DFT results

crystal	symmetry	system	functional	result	experimental value
SnHfSr₂O₆(100)	I4/m, tetragonal	11.4 Å film	LDA	calculated minimum direct energy gap 2.658 eV	-
LaSeO₃F(001)	P2₁/m, monoclinic	13.4 Å film	HSE06	calculated minimum direct energy gap 5.681 eV	-
BPSe₄(100)	I4̄, tetragonal	5.6 Å film	HSE06	calculated minimum direct energy gap 2.418 eV	-
In₂O₃(112̄0)	R3̄, rhombohedral	11.1 Å film	HSE06	calculated minimum direct energy gap 2.406 eV	bulk In2O3 (Ia-3): optical gap = 3.7 eV (roughly, the onset of strong absorption, above a weak onset, at an unstated temperature)
NaK₄At₅	R3̄m, rhombohedral	-	HSEsol	calculated minimum direct energy gap 3.595 eV; m_h* (harmonic average over directions) 0.978 m0	-
Rb4SSe	R-3m	-	PBEsol	calculated minimum direct energy gap 2.047 eV	-
MgTl2SiTe4	I-42m	(100) surface, 4.2 Å film	r²SCAN	calculated minimum direct energy gap 1.244 eV	-
SnCsSb(110)	C2/m, monoclinic	8.4 Å film	BLYP	calculated minimum direct energy gap 0.486 eV	-
HgIn4As4Se	R3m	(11-20) surface, 6.5 Å film	HSE06	calculated minimum direct energy gap 1.455 eV	-
WMoSSe3	P2/m	-	HISS	calculated minimum direct energy gap 1.796 eV; m_h* (harmonic average over directions) 0.803 m0	-
ZrSe2	P-6m2	sheet, 2 layers	HSE03	calculated minimum direct energy gap 1.620 eV	bulk ZrSe2 (P-3m1): smallest direct gap = 1.61 eV
chalcopyrite GaAgS₂(110)	-	8.0 Å film	PBEsol	calculated minimum direct energy gap 1.802 eV	bulk GaAgS2 (I-42d): band gap = 2.6 eV